Simulation summary

At the hybrid DFT (HSE06) level, ordered Si0.625Ge0.375O2 (space group #1) shows a calculated energy band gap of 6.47 eV.
At the HSE12 level, the scandium selenide Sc2Se (space group #62) shows a calculated energy band gap of 0.00 eV.
At the hybrid DFT (HSE06) level, the (100) face of tungsten nickel phosphide W2NiP3 (space group #12) (18.2 Å thick) shows a calculated energy band gap of 0.00 eV.
According to DFT (PBEsol), a (010)-oriented ordered Hg0.25Zn0.75Te surface (space group #8) (6.5 Å thick) has a calculated energy band gap of 1.40 eV.
According to MS1, Ca2LaInSe2S2 (space group #10) has a calculated energy band gap of 0.23 eV.
At the hybrid DFT (HSE06) level, V2SnPtS7Te (space group #8) shows a calculated energy band gap of 0.00 eV.
According to BEEF-vdW, a (001)-oriented intermetallic Ba3Ca4 surface (space group #139) (15.5 Å thick) has a calculated energy band gap of 0.00 eV.
At the hybrid DFT (HSE06) level, the (110) surface of LaZnAl (space group C2/m) (7.9 Å film) shows a calculated energy band gap of 0.00 eV.
At the hybrid DFT (HSE06) level, the lanthanum gold germanide La2AuGe (space group #225) shows a calculated energy band gap of 0.00 eV.
At the HISS level, a (001)-oriented intermetallic Ca6Pt5Au surface (space group #71) (7.3 Å thick) shows a calculated energy band gap of 0.00 eV.
At the HSE03 level, the (100) face of calcium ruthenium copper silicide CaRuCuSi2 (space group #119) (8.0 Å thick) shows a calculated energy band gap of 0.00 eV.
At the HISS level, a (110)-oriented intermetallic Ba5Ag surface (space group #123) (8.8 Å thick) shows a calculated energy band gap of 0.00 eV.
At the DFT (PBEsol) level, a (001) film of Ni2AuCu8 (about 11 Å thick (on the ordered crystal's own axes)) shows a calculated energy band gap of 0.00 eV.
At the DFT (PBEsol) level, a (100)-oriented TiSiC2 surface (space group #115) (7.9 Å thick) shows a calculated energy band gap of 0.52 eV.
At the DFT (r2SCAN) level, a (100)-oriented intermetallic YCu4Zn2 surface (space group #139) (12.7 Å thick) shows a calculated energy band gap of 0.00 eV.
According to HISS, a (001)-oriented Rb2TcBr2I4 surface (space group #12) (12.6 Å thick) has a calculated energy band gap of 0.00 eV.
According to HSEsol, an isolated sheet of ordered W0.5Mo0.5S2 (space group #7) (1-layer slab) has a calculated energy band gap of 2.34 eV. When W0.5Mo0.5S2 (alloy, P63/mmc) is measured, the band gap is 2.2 eV (1 layer, 300 K, scanning tunnelling spectroscopy).
At the SCAN level, Na2HgGeS4 (space group #42) shows a calculated energy band gap of 1.44 eV.
At the hybrid DFT (HSE06) level, a (001)-cut slab of calcium indium fluoride CaInF6 (film thickness ~13 Å) shows a calculated energy band gap of 0.00 eV.
According to HSEsol, the (010) face of vanadium titanium oxide V2Ti2O7 (space group #2) (10.0 Å thick) has a calculated energy band gap of 2.06 eV.
According to hybrid DFT (HSE06), ordered Cd0.2Mg0.4Zn0.4O (space group #5) has a calculated energy band gap of 2.89 eV.
According to PBEsol+DMFT, RuCo2CuAl4 (space group I4/mmm) has a calculated energy band gap of 0.00 eV.
At the hybrid DFT (HSE06) level, the (010) face of scandium aluminum niobium oxide Sc2AlNbO7 (space group #8) (13.3 Å thick) shows a calculated energy band gap of 5.44 eV.
At the hybrid DFT (HSE06) level, a (110)-oriented intermetallic TaNi2Ga surface (space group #225) (6.3 Å thick) shows a calculated energy band gap of 0.00 eV.
According to DFT (PBEsol), the (001) surface of AuAg2Sn4 (space group C2/m) (5.5 Å film) has a calculated energy band gap of 0.00 eV.
According to hybrid DFT (HSE06), a (110)-oriented intermetallic MnCo5 surface (space group #123) (3.4 Å thick) has a calculated energy band gap of 0.00 eV.
At the sX-LDA level, a (010)-oriented LiMgCl2Br surface (space group #11) (11.3 Å thick) shows a calculated energy band gap of 5.37 eV.
According to LDA (VWN), a (101)-oriented intermetallic TiZn surface (space group #123) (9.0 Å thick) has a calculated energy band gap of 0.00 eV.
According to hybrid DFT (HSE06), NiPt3TiSi3 (space group Cmm2) has a calculated energy band gap of 0.00 eV.
According to sX-LDA, the (100) surface of In3Al2P3As2 (space group Imm2) (8.2 Å film) has a calculated energy band gap of 1.43 eV.
According to hybrid DFT (HSE06), Mn2Zn5 (space group C2/c) (remark: not the ground state) has a calculated energy band gap of 0.00 eV.
According to DFT (r2SCAN), the (311) surface of L12 MnNi3 (space group Pm-3m) (6.3 Å film) has a calculated energy band gap of 0.00 eV. As measured, bulk MnNi3 (ordered fcc, Pm-3m) has a band gap of 0 eV (metallic, no gap).